DFT results

formula  space group  system  theory  remark  result  observed
BrI5La2  Amm2, #38  -  r2SCAN+D3(BJ)  -  mean distance from Br to its 2 nearest neighbours 2.974 Å  -
Cl6HgPt  C2/m, #12  +3% axial strain in the [001] direction  r2SCAN+D3(BJ)  without LO-TO splitting  top optical phonon 335 cm-1  -
CsH2N  Cm, #8  -  PBEsol  -  lowest optical phonon at the zone centre (negative if imaginary) 55.35 cm⁻¹; mean electronic relative permittivity 2.957; long-wavelength refractive index (mean over directions) 1.720  -
Ge2Si  C2221, #20  -  PBEsol  doubtful  mean electronic relative permittivity 30.30; long-wavelength refractive index (mean over directions) 5.505  -
Au3Ni  P4/mmm, #123  -  HSE12s  -  volume 15.7 Å³/atom  -
BaInBO3F2  P63/m  -  r2SCAN  doubtful  hole mass (harmonic mean over directions) 2.961 m_e  -
magnesium tin nitride  I-42d, #122  +2% strain along [100], no Poisson relaxation  HSE06  -  calculated band gap 2.08 eV  unstrained MgSnN2 (alloy, Fm-3m): band gap = 2.3 eV
PtSe6Sr  P-1, #2  -  HSEsol  -  calculated band gap 1.07 eV  -
yttrium sulfofluoride  P-6m2, #187  -  PBEsol  -  volume 16.4 Å³/atom  YSF (P63/mmc): volume = 19.88 Å³/atom (diffraction)
Tl2CdZnF6  P4/mmm  -  PBEsol+U  -  volume 15.4 Å³/atom  -
BeCd4S5  I-4  -  PBEsol  -  volume 22.1 Å³/atom  -
PdNi2ZnCd2  I4mm  -  AM05  -  energy of formation -0.21 eV/atom  -
CuRhW2  I4/mmm, #139  -  MACE-MPA-0 (machine-learned potential)  without LO-TO splitting  top optical phonon 208 cm-1  -
PtZn3  Pmm2, #25  -  PBEsol  -  calculated band gap 0.00 eV  -
Ba3CaTe4  Cmmm, #65  (001)-plane biaxial strain: -2%  PET-MAD-S 1.6+D3(BJ) (machine-learned potential)  -  volume 39.1 Å³/atom  -
Cs2Au2ZnHgTe4  C222  -  PBEsol  -  energy of formation -0.48 eV/atom  -
D019 Ir3Mo  -  -  HSEsol  -  volume 13.9 Å³/atom  volume = 14.29 Å³/atom (diffraction)
WNbMo6  Amm2  -  r2SCAN  -  volume 15.9 Å³/atom  -
C2SiW  Pmc21, #26  -  SevenNet-0 (machine-learned potential)  without LO-TO splitting  top optical phonon 741 cm-1  -
AsB3N2  I-4m2, #119  pressurized to 7.5 GPa  r2SCAN+rVV10  -  calculated band gap 1.07 eV  -
CGe13  I-4m2, #119  -  r2SCAN  -  energy of formation 0.20 eV/atom  -
CaO8TeZr2  Cmmm, #65  -  r2SCAN+rVV10  -  calculated smallest direct gap 3.240 eV  -
Ga2Pt2ScSr  P-3m1, #164  -  r2SCAN  -  energy of formation -1.06 eV/atom  -
Au3MoZn2  P4/mmm, #123  -  r2SCAN  -  density of states within about 0.2 eV of the Fermi level 0.412 states/eV per atom; Drude plasma energy (mean over directions) 6.291 eV; Drude plasma energy (in the basal plane) 7.019 eV; Drude plasma energy (along c) 4.493 eV; resistivity times mean free path, ρλ (mean over directions) 10.27 10⁻¹⁶ Ω m²; resistivity times mean free path, ρλ (in the basal plane) 8.368 10⁻¹⁶ Ω m²  -